Calculated properties

crystal & space group & system & theory & remark & theoretical Eg [eV] & measured \\
\hline
Hf4Zr2Se7S5 & - & sheet & HSE03 & - & 1.20 & - \\
MgCl2 & - & 2D sheet & r²SCAN+D3(BJ) & - & 7.11 & - \\
Bi-I & - & (11-20) surface plane, 11.5 Å thick film & r²SCAN & - & 0.00 & bulk Bi (R-3m): smallest direct gap = 0.01 eV (semimetal, gap at L point, approximate) \\
orthorhombic BaCl2 & - & - & PBE+D3(BJ) & - & 5.03 & - \\
monoclinic SnSiGe4N8 & Pm & - & r²SCAN & - & 2.42 & - \\
orthorhombic Mn2FeO6 & Cmce & 2D sheet, thickness of 2 layers & PBE+D3(BJ) & not the ground state & 0.00 & - \\
Hf2TiCN2 & I4/mmm & (110) surface, 8.9 Å film & GGA-PBE & - & 0.00 & - \\
orthorhombic HfGeTe4 & Cmc21 & (110) surface plane, 3.8 Å thick film & GGA-PBEsol & - & 1.18 & bulk HfGeTe4 (Cmc21): band gap = 0.6 eV (UV-vis-NIR absorption) \\
monoclinic SnCN2H5I2Br & Pm & - & PBEsol+D3 & - & 0.73 & - \\
trigonal ordered Si0.25Ge0.75 & P3m1 & - & r²SCAN & - & 0.19 & - \\
orthorhombic MgGeO2 & Pnma & (001) surface plane, 10.1 Å thick film & SCAN & - & 2.03 & - \\
LiC & Immm & (010) surface, 21.7 Å film & HSE06@PBE & - & 3.99 & - \\